With vdW-DF-cx, we obtain for BaAl2 in Fd-3m a volume of 25 Å³/atom.
In the lab, CaBr2 (Pnnm) at ambient pressure shows a volume of 32.74 Å³/atom (diffraction). Calculations on rutile-type CaBr2 in P42/mnm (at 2 GPa) with PBE yield a volume of 32 Å³/atom.
In the lab, CuO2 (Fmmm) at ambient pressure shows a volume of 18.93 Å³/atom (diffraction). With PBE+D3(BJ), we obtain for copper peroxide (CuO2) in Cmcm (under 20 GPa) a volume of 8 Å³/atom.
With PBE, we obtain for CdSiBi2 in P-4m2 a volume of 29 Å³/atom.
With EAM (force field), we obtain for Co3Ni4Cu in P3m1 ((10-10)-plane biaxial strain: -1%) a volume of 11 Å³/atom.
With SevenNet-0 (machine-learned potential), we obtain for FeAuNi2 in R-3m a volume of 14 Å³/atom.
With r2SCAN, we obtain for FeCoNi2 in F-43m a volume of 11 Å³/atom.
With GFN1-xTB (tight binding), we obtain for Ge3Si in P-3m1 ((11-20)-plane biaxial strain: -1%) a volume of 23 Å³/atom.
With PBE, we obtain for La2WMoN6 in Pmm2 (under uniaxial strain of -2.4% in the [010] direction) a volume of 14 Å³/atom.
With PBEsol, we obtain for CrTiCO in Cm a volume of 9 Å³/atom.
Calculations on Hf2Cd in I4/mmm with PBE yield a volume of 22 Å³/atom.
Measurements on Cr2Se3 (R-3) find a volume of 19.49 Å³/atom (diffraction). Calculations on Cr2Se3 in R-3 with PBEsol yield a volume of 18 Å³/atom.
Calculations on In5P3As2 in Cm (+1.2% uniaxial strain along [010]) with PET-OMAD-S (machine-learned potential) yield a volume of 27 Å³/atom.
With PBE, we obtain for ZrSi4C5 in R3m a volume of 12 Å³/atom.
With rev-vdW-DF2, we obtain for W2Zr2SeTe7 in Pm a volume of 27 Å³/atom.
Calculations on NdV6Co6 in P6/mmm with PBE yield a volume of 13 Å³/atom.
Calculations on W2MoSi6 in C2/m (-1% biaxial strain in the (010) plane) with r2SCAN yield a volume of 13 Å³/atom.
With GFN1-xTB (tight binding), we obtain for InGaAlP3 in P3m1 a volume of 23 Å³/atom.
Calculations on LiHfZr2 in Pmm2 (-1.5% uniaxial strain along [001]) with MACE-MPA-0 (machine-learned potential) yield a volume of 21 Å³/atom.
Experiment gives unstrained Ba2FeMoO6 (Fm-3m) a volume of 13.13 Å³/atom (diffraction). With PET-OMat-S (machine-learned potential), we obtain for double perovskite barium iron molybdate in Fm-3m (under uniaxial strain of +0.75% in the [111] direction) a volume of 14 Å³/atom.
When unstrained Li7Pb2 (P-3m1) is measured, the volume is 18.66 Å³/atom (diffraction). With PBE, we obtain for Li7Pb2 in Cmmm (under uniaxial strain of +1.5% in the [100] direction) a volume of 19 Å³/atom.
With PBE+D3(BJ), we obtain for AuInSn in I4mm a volume of 23 Å³/atom.
Calculations on GeSiO4 in P21/c (+2% uniaxial strain along [001]) with PET-OMAD-S+D3(BJ) (machine-learned potential) yield a volume of 9 Å³/atom.
Experiment gives unstrained BN (P63/mmc) a volume of 9.04 Å³/atom (diffraction). Calculations on h-boron nitride ((0001)-plane biaxial strain: -1.5%) with LDA yield a volume of 8 Å³/atom.
Calculations on Sr2RuNbO6 in I4/m ((001)-plane biaxial strain: -4.5%) with PBE yield a volume of 12 Å³/atom.
With PBE+U, we obtain for EuNiIn4 in P21/m a volume of 24 Å³/atom.
As measured, unstrained MgCu2O3 (Pmmn) has a volume of 9.94 Å³/atom (diffraction). Calculations on MgCu2O3 in Pmmn ((001)-plane biaxial strain: +3%) with CHGNet 0.3.0 (machine-learned potential) yield a volume of 11 Å³/atom.
As measured, Ag2O (Pn-3m) has a volume of 17.50 Å³/atom (diffraction). Calculations on cubic silver oxide with PET-OMAD-S (machine-learned potential) yield a volume of 17 Å³/atom.
Calculations on SrCaS2 in R-3m with LDA yield a volume of 24 Å³/atom.
With vdW-DF2, we obtain for BiGaO3 in P63/mmc a volume of 15 Å³/atom.
With PBE+D3(BJ), we obtain for In2Ga2Se3Te in P3m1 a volume of 28 Å³/atom.
Calculations on Hg2STe in R-3m with PBE yield a volume of 24 Å³/atom.